Calculated properties

When Li2FeGe (F-43m) is calculated with r2SCAN, the cell volume per atom is 13.3 Å³ per atom. We ran r2SCAN on AsGaHgPo (P3m1) and found that its cell volume per atom is 29.9 Å³ per atom. When CIn8 (R-3m) is calculated with r2SCAN, the cell volume per atom is 24.8 Å³ per atom. When Ga2LaP3 (Imm2) is calculated with r2SCAN+rVV10, the cell volume per atom is 22.5 Å³ per atom. We ran r2SCAN on IrO5Y2 (P-1) and found that its cell volume per atom is 13.0 Å³ per atom. When C3Cr4Nb2 (P4/nmm) is calculated with r2SCAN, the cell volume per atom is 11.8 Å³ per atom. We ran r2SCAN on RuSiTi2 (Cm) and found that its cell volume per atom is 14.7 Å³ per atom. When Ag4S3Zn (P1) is calculated with r2SCAN+rVV10, the cell volume per atom is 19.6 Å³ per atom. We ran r2SCAN+rVV10 on KNa2BiO4 (P2/c) and found that its cell volume per atom is 14.8 Å³ per atom. We ran r2SCAN on CrO6OsSr2 (R-3) and found that its cell volume per atom is 11.9 Å³ per atom. When BiCo2Hf (P3) is calculated with r2SCAN+rVV10, the cell volume per atom is 17.1 Å³ per atom. We ran r2SCAN on LiScMg2Cr4Si4 (Pm) and found that its cell volume per atom is 16.9 Å³ per atom. Experimentally, SrZnO2 (Pnma) has a volume of 13.90 Å³/atom (diffraction). We ran r2SCAN+U on SrZnO2 (Cmcm) and found that its cell volume per atom is 13.8 Å³ per atom. We ran r2SCAN on LaYMgO4 (P21/m) and found that its cell volume per atom is 13.9 Å³ per atom. When CoMg2O4 (Cmmm) is calculated with r2SCAN+U, the cell volume per atom is 10.1 Å³ per atom. We ran r2SCAN+rVV10 on HgIn2Te2 (P-3m1) and found that its cell volume per atom is 36.8 Å³ per atom. When Cu2GeO6Zr (C2/m) is calculated with r2SCAN, the cell volume per atom is 12.5 Å³ per atom. When B4W (P63/mmc) is calculated with r2SCAN, the cell volume per atom is 8.3 Å³ per atom. When Cu3O5SbSr (C2/c) is calculated with r2SCAN, the cell volume per atom is 14.8 Å³ per atom. We ran PBE0 on Si9CO20 (I-4) and found that its cell volume per atom is 14.0 Å³ per atom. We ran r2SCAN+U on Li4Nb2Ni3O16Sn3 (Cm) and found that its cell volume per atom is 11.0 Å³ per atom. We ran r2SCAN+rVV10 on InO6SbZr (Pnc2) and found that its cell volume per atom is 12.1 Å³ per atom. When AsCuFeO5 (Pnma) is calculated with r2SCAN+U, the cell volume per atom is 11.8 Å³ per atom. We ran r2SCAN+rVV10 on HfInBiSe (P3m1) and found that its cell volume per atom is 26.3 Å³ per atom.